Within PBEsol, SrLaO4 in #12 (C2/m site ordering, fraction of unlike pairs = 64%) is found to have a volume of 15.7 Å³/atom.
Experiment gives C20H8S2 (P21/c) a = 9.659, b = 4.373 Å (single crystal, 173 K, single-crystal X-ray diffraction, on the paper's own axes). C20H8S2 in #14 (under an applied pressure of 4 GPa) was studied in HSE06+D3, where its lattice constant a equals 9.447 Å, its lattice constant b equals 3.680 Å, its lattice constant c equals 17.52 Å, its density equals 1.909 g/cm³, its mean distance to the nearest neighbour equals 1.243 Å and its shortest distance from S to its first shell of neighbours equals 1.749 Å.
Within PBEsol, RbSeO4 in #2 is found to have a formation energy of -0.98 eV/atom.
Within PBEsol, NaLaRu2O6 in #123 (remark: doubtful) is found to have a volume of 11.7 Å³/atom.
IrRu5 in Cmmm (-3% biaxial strain in the (001) plane) was studied in PET-OMAD-S (machine-learned potential), where its volume equals 13.0 Å³/atom.
Ag5Ni3 in #10 was studied in MACE-MPA-0 (machine-learned potential), where its shear modulus (Hill average) equals 35.27 GPa, its Young's modulus (Hill average) equals 95.23 GPa, its Poisson's ratio (Hill average) equals 0.350, its longitudinal speed of sound in a polycrystal equals 3.978 km/s, its transverse speed of sound in a polycrystal equals 1.911 km/s and its elastic Debye temperature equals 257.2 K.
Within HSE12s, ScAuGa in P-62m is found to have a density of states within about 0.2 eV of the Fermi level of 0.192 states/eV per atom.
Ta2Se5 in #65 was studied in r2SCAN, where its formation energy equals -0.48 eV/atom.
Experimentally, unstrained TiPdGe (P-62m) has a = 6.603, c = 3.7 Å (293 K, diffraction). Within r2SCAN, TiPdGe in #189 (-1% uniaxial strain parallel to [1-100]) is found to have a lattice constant a of 6.547 Å, a lattice constant c of 3.736 Å, a density of 8.104 g/cm³, a mean distance to the nearest neighbour of 2.553 Å, a shortest distance from Ge to its first shell of neighbours of 2.465 Å and a longest distance from Ge to its first shell of neighbours of 2.728 Å.
Within HSE06, NbCo3NiAg in #9 is found to have a magnetic moment of 0.84 μB/atom.
LiCu2TaSeS3 in #46 was studied in PBEsol, where its energy relative to the Cm order equals 1.498 meV/atom.
Within HSE06, Ca4Cd2As2BiSb in #8 is found to have a calculated band gap of 1.11 eV.
TaCu2Al5 in #139 (under an applied pressure of 6 GPa) was studied in r2SCAN, where its volume equals 13.8 Å³/atom.
InGa2AlP4 in #111 was studied in PBEsol, where its elastic constant C33 equals 123.9 GPa, its elastic constant C44 equals 56.96 GPa, its Poisson's ratio (Hill average) equals 0.266, its Vickers hardness (empirical estimate) equals 6.693 GPa, its longitudinal speed of sound in a polycrystal equals 5.954 km/s and its transverse speed of sound in a polycrystal equals 3.360 km/s.
Ag6Cu2Zn in #69 was studied in r2SCAN, where its volume equals 15.6 Å³/atom.
CuScSe2 in #156 was studied in PBEsol, where its electron effective mass equals 0.64 m_e.